First-principles data

We ran hybrid DFT (HSE06) on Al$_2$TeO$_6$ in P$\bar{3}$1m, No. 162 and found that its unit-cell parameter a is 4.752 Å, its lattice parameter c is 4.227 Å, its crystallographic density D$_x$ is 5.577 g cm⁻³, its mean NN distance is 1.890 Å, its shortest Al nearest-neighbour distance is 1.886 Å and its maximum distance from Al to its first-shell neighbors is 1.886 Å.
When Ba$_2$Ag$_3$Se$_2$Te$_2$ in I4/mmm, No. 139 is calculated with DFT (r2SCAN), the unit-cell parameter a is 5.375 Å, the lattice parameter c is 18.77 Å, the crystallographic density D$_x$ is 6.192 g cm⁻³ and the mean NN distance is 2.903 Å.
We ran r2SCAN+D3(BJ) on ZrSn$_3$S$_5$Te$_3$ in P3m1, No. 156 (at p = 1.5 GPa) and found that its unit-cell parameter a is 3.773 Å, its lattice parameter c is 24.44 Å, its crystallographic density D$_x$ is 5.458 g cm⁻³, its mean NN distance is 2.663 Å, its shortest Zr nearest-neighbour distance is 2.543 Å and its maximum distance from Zr to its first-shell neighbors is 2.543 Å.
When HfPdNiAl in P$\bar{6}$m2, No. 187 is calculated with DFT (r2SCAN), the unit-cell parameter a is 4.152 Å, the lattice parameter c is 8.308 Å, the crystallographic density D$_x$ is 9.925 g cm⁻³ and the mean NN distance is 2.558 Å.
We ran DFT (r2SCAN) on Zr$_3$TiNb$_2$Ge$_4$ in Amm2, No. 38 and found that its unit-cell parameter a is 3.722 Å, its length of lattice vector b is 9.881 Å, its lattice parameter c is 9.765 Å, its crystallographic density D$_x$ is 7.379 g cm⁻³, its mean NN distance is 2.632 Å and its shortest Zr nearest-neighbour distance is 2.706 Å.
We ran r2SCAN+D3(BJ) on C$_{14}$H$_{12}$N$_2$O$_4$ in P$\bar{1}$, No. 2 (at p = 1.5 GPa) (remark: doubtful: two programs disagree under rVV10) and found that its unit-cell parameter a is 3.680 Å and its maximum distance from H to its first-shell neighbors is 1.083 Å. Experiment gives C14H12N2O4 (P-1) a = 3.804, b = 8.874, c = 9.876 Å (single crystal, 150 K, single-crystal diffraction, on the paper's own axes).
When Zr$_3$WN$_6$ in Cmc2$_1$, No. 36 is calculated with DFT (r2SCAN), the unit-cell parameter a is 8.597 Å, the length of lattice vector b is 10.94 Å, the lattice parameter c is 5.326 Å, the crystallographic density D$_x$ is 7.182 g cm⁻³ and the mean NN distance is 1.987 Å.
When Hf$_3$Zr$_3$PtSb$_2$ in P$\bar{6}$2m, No. 189 ((11$\bar{2}$0) plane strained biaxially by +1%) is calculated with DFT (r2SCAN), the unit-cell parameter a is 7.830 Å, the lattice parameter c is 3.730 Å, the crystallographic density D$_x$ is 10.56 g cm⁻³, the mean NN distance is 2.856 Å, the shortest Hf nearest-neighbour distance is 2.677 Å and the maximum distance from Hf to its first-shell neighbors is 2.684 Å.
When MnPd7 in R-3m is calculated with DFT (PBEsol), the unit-cell parameter a is 5.476 Å, the lattice parameter c is 13.36 Å, the crystallographic density D$_x$ is 11.49 g cm⁻³ and the mean NN distance is 2.730 Å.
When MoPt$_4$Ni$_3$ in I4/mmm, No. 139 (at p = 3 GPa) is calculated with DFT (r2SCAN), the unit-cell parameter a is 3.825 Å, the lattice parameter c is 14.68 Å, the crystallographic density D$_x$ is 16.28 g cm⁻³, the mean NN distance is 2.625 Å, the shortest Pt nearest-neighbour distance is 2.611 Å and the maximum distance from Pt to its first-shell neighbors is 2.704 Å.
We ran r2SCAN+rVV10 on Cr2Se2ClI in Pmm2 (+2% biaxial strain in the (001) plane) and found that its unit-cell parameter a is 3.725 Å, its length of lattice vector b is 5.119 Å, its lattice parameter c is 7.811 Å, its crystallographic density D$_x$ is 4.731 g cm⁻³, its mean NN distance is 2.520 Å and its shortest I nearest-neighbour distance is 2.696 Å.
When La$_3$GeN in Pm$\bar{3}$m, No. 221 is calculated with DFT (PBEsol), the unit-cell parameter a is 4.963 Å, the crystallographic density D$_x$ is 6.836 g cm⁻³ and the mean NN distance is 2.687 Å.
When Cs$_2$K$_2$Zn$_4$Sb$_3$P in Cm, No. 8 is calculated with hybrid DFT (HSE06), the unit-cell parameter a is 23.91 Å, the length of lattice vector b is 4.460 Å, the lattice parameter c is 7.731 Å, the crystallographic density D$_x$ is 4.263 g cm⁻³, the mean NN distance is 2.926 Å and the cell angle beta (conventional cell) is 108.8 °.
We ran DFT (r2SCAN) on V$_3$Mo$_2$ in R$\bar{3}$m, No. 166 (uniaxial strain ε = +3% along [11$\bar{2}$0]) and found that its unit-cell parameter a is 4.260 Å, its lattice parameter c is 13.37 Å, its crystallographic density D$_x$ is 8.036 g cm⁻³, its mean NN distance is 2.572 Å, its shortest V nearest-neighbour distance is 2.567 Å and its maximum distance from V to its first-shell neighbors is 3.072 Å.
When AsS in C2/c, No. 15 (at p = 3 GPa) is calculated with r2SCAN+D3(BJ), the unit-cell parameter a is 9.516 Å, the length of lattice vector b is 8.752 Å, the lattice parameter c is 8.608 Å, the crystallographic density D$_x$ is 4.077 g cm⁻³ and the mean NN distance is 2.228 Å. As measured, AsS (α, P21/c) at ambient pressure has a density of 3.5 g/cm³ (298 K). As measured, AsS (C2/c) has a = 9.958, b = 9.311, c = 8.867 Å (single crystal, single-crystal X-ray diffraction, on the paper's own axes).
When Ni5In2 in Cccm (+1.5% biaxial strain in the (001) plane) is calculated with DFT (r2SCAN), the unit-cell parameter a is 6.372 Å, the length of lattice vector b is 11.35 Å, the lattice parameter c is 5.222 Å, the crystallographic density D$_x$ is 9.201 g cm⁻³, the mean NN distance is 2.490 Å and the shortest In nearest-neighbour distance is 2.618 Å.
We ran DFT (r2SCAN) on Ni$_3$Cu$_3$Ga$_2$ in Pmmm, No. 47 ((010) plane strained biaxially by -1.5%) and found that its unit-cell parameter a is 3.560 Å, its length of lattice vector b is 3.742 Å, its lattice parameter c is 6.816 Å, its crystallographic density D$_x$ is 9.256 g cm⁻³, its mean NN distance is 2.455 Å and its shortest Cu nearest-neighbour distance is 2.457 Å.
We ran DFT (r2SCAN) on ZnMn$_2$CrO$_6$ in R3, No. 146 ((0001) plane strained biaxially by -0.75%) and found that its unit-cell parameter a is 4.951 Å, its lattice parameter c is 13.66 Å, its crystallographic density D$_x$ is 5.553 g cm⁻³, its mean NN distance is 1.930 Å, its shortest Mn nearest-neighbour distance is 1.916 Å and its maximum distance from Mn to its first-shell neighbors is 2.026 Å.
We ran DFT (PBEsol) on NaSn$_2$As$_2$ in R$\bar{3}$m, No. 166 (uniaxial strain ε = -0.75% along [1$\bar{1}$00]) and found that its unit-cell parameter a is 3.984 Å, its lattice parameter c is 27.56 Å, its crystallographic density D$_x$ is 5.366 g cm⁻³, its mean NN distance is 2.757 Å, its shortest Sn nearest-neighbour distance is 2.679 Å and its maximum distance from Sn to its first-shell neighbors is 2.685 Å. Experimentally, unstrained NaSn2As2 (rhombohedral layered Zintl phase, R-3m) has a = 4, c = 27.562 Å (hexagonal setting, powder XRD).
When Ga$_7$N$_5$P$_2$ in I$\bar{4}$m2, No. 119 (uniaxial strain ε = -1% along [001]) is calculated with DFT (r2SCAN), the unit-cell parameter a is 3.407 Å, the lattice parameter c is 32.71 Å, the crystallographic density D$_x$ is 5.423 g cm⁻³, the mean NN distance is 2.035 Å, the shortest P nearest-neighbour distance is 2.259 Å and the maximum distance from P to its first-shell neighbors is 2.259 Å.
When B2 MgO is calculated with DFT (r2SCAN), the unit-cell parameter a is 2.617 Å, the crystallographic density D$_x$ is 3.735 g cm⁻³ and the mean NN distance is 2.266 Å. Measurements on MgO (magnesia, Fm-3m) find a density of 3.58 g/cm³.
We ran DFT (PBEsol) on CaLaPTe in R3m, No. 160 and found that its unit-cell parameter a is 4.325 Å, its lattice parameter c is 21.39 Å, its crystallographic density D$_x$ is 4.853 g cm⁻³ and its mean NN distance is 2.986 Å.
When B$_2$Al$_3$N$_4$P in I$\bar{4}$m2, No. 119 is calculated with DFT (r2SCAN), the unit-cell parameter a is 3.019 Å, the lattice parameter c is 21.46 Å, the crystallographic density D$_x$ is 3.220 g cm⁻³ and the mean NN distance is 1.822 Å.
When Ge$_2$O$_3$ in R$\bar{3}$, No. 148 is calculated with rev-vdW-DF2, the unit-cell parameter a is 4.909 Å, the lattice parameter c is 19.66 Å, the crystallographic density D$_x$ is 4.693 g cm⁻³ and the mean NN distance is 1.925 Å.
When AgNCO in Cmcm, No. 63 (at p = 6 GPa) is calculated with r2SCAN+D3(BJ), the unit-cell parameter a is 3.119 Å, the length of lattice vector b is 11.16 Å, the lattice parameter c is 5.675 Å, the crystallographic density D$_x$ is 5.040 g cm⁻³, the mean NN distance is 1.431 Å and the shortest O nearest-neighbour distance is 1.241 Å. In experiments on AgNCO (Cmcm), a = 3.88, b = 10.752, c = 5.804 Å (crystal structure redetermination, on the paper's own axes). In experiments on AgNCO (orthorhombic, Cmcm) at ambient pressure, the density is 4.107 g/cm³ (single crystal, X-ray density, X-ray diffraction).
When CuGaO$_2$ in C2, No. 5 is calculated with DFT (PBEsol), the unit-cell parameter a is 6.527 Å, the length of lattice vector b is 8.770 Å, the lattice parameter c is 4.363 Å, the crystallographic density D$_x$ is 5.902 g cm⁻³, the mean NN distance is 1.896 Å and the cell angle beta (conventional cell) is 131.9 °. Experiment gives CuGaO2 (R-3m) a density of 6.034 g/cm³ (X-ray).
When Pd$_2$Pb in P6$_3$/mmc, No. 194 ((0001) plane strained biaxially by +2%) is calculated with DFT (r2SCAN), the unit-cell parameter a is 4.753 Å, the lattice parameter c is 5.672 Å, the crystallographic density D$_x$ is 12.57 g cm⁻³, the mean NN distance is 2.775 Å, the shortest Pd nearest-neighbour distance is 2.744 Å and the maximum distance from Pd to its first-shell neighbors is 3.089 Å.
When BaCdAsF in P4/nmm (-0.75% uniaxial strain along [001]) is calculated with DFT (PBEsol), the unit-cell parameter a is 4.396 Å, the lattice parameter c is 9.381 Å, the crystallographic density D$_x$ is 6.297 g cm⁻³, the mean NN distance is 2.704 Å, the shortest Ba nearest-neighbour distance is 2.638 Å and the maximum distance from Ba to its first-shell neighbors is 2.638 Å. In the lab, unstrained BaCdAsF (P4/nmm) shows a = 4.401 Å (powder).
When LiZrCoSi in F$\bar{4}$3m, No. 216 is calculated with DFT (r2SCAN), the unit-cell parameter a is 5.941 Å, the crystallographic density D$_x$ is 5.866 g cm⁻³ and the mean NN distance is 2.572 Å.
We ran hybrid DFT (HSE06) on Cd$_5$Be$_3$S$_7$Te in Cm, No. 8 and found that its unit-cell parameter a is 13.85 Å, its length of lattice vector b is 7.814 Å, its lattice parameter c is 6.408 Å, its crystallographic density D$_x$ is 4.507 g cm⁻³, its mean NN distance is 2.273 Å and its cell angle beta (conventional cell) is 90.58 °.
When Ca4CdSn2 in R-3m (at 8 GPa) is calculated with DFT (r2SCAN), the unit-cell parameter a is 5.098 Å, the lattice parameter c is 24.83 Å, the crystallographic density D$_x$ is 4.547 g cm⁻³, the mean NN distance is 3.079 Å, the shortest Sn nearest-neighbour distance is 3.055 Å and the maximum distance from Sn to its first-shell neighbors is 3.181 Å.
We ran DFT (r2SCAN) on BaTeWO$_6$ in P3, No. 143 and found that its unit-cell parameter a is 5.661 Å, its lattice parameter c is 5.283 Å and its crystallographic density D$_x$ is 6.171 g cm⁻³.